ordered Cd$_{0.8}$Zn$_{0.2}$Se$_{0.2}$Te$_{0.8}$ (R3m, No. 160); DFT (PBEsol); mean atomic volume: 32 Å3/atom
AuNi$_4$Sc (F$\bar{4}$3m, No. 216); PET-MAD-S 1.6 (machine-learned potential); mean atomic volume: 13 Å3/atom
Ag$_3$RbSe$_2$ (P$\bar{3}$m1, No. 164); PET-MAD-S 1.6 (machine-learned potential); mean atomic volume: 31 Å3/atom [expt.: Ag3RbSe2 (C2/m): volume 24.75 Å³/atom (diffraction)]
Au$_2$Pt$_3$ (P$\bar{3}$m1, No. 164), +2% biaxial strain in the (11-20) plane; EAM (force field); mean atomic volume: 17 Å3/atom
Au$_2$NbZn$_3$ (P4/mmm, No. 123); DFT (r2SCAN); mean atomic volume: 16 Å3/atom
PdSb$_3$Ta$_2$ (P$\bar{4}$m2, No. 115); r2SCAN+SOC; mean atomic volume: 20 Å3/atom
Al$_3$Ca$_2$Cu (R$\bar{3}$m, No. 166); r2SCAN+SOC; mean atomic volume: 20 Å3/atom
Al$_2$CoNi (Cm, No. 8); optB88-vdW; mean atomic volume: 12 Å3/atom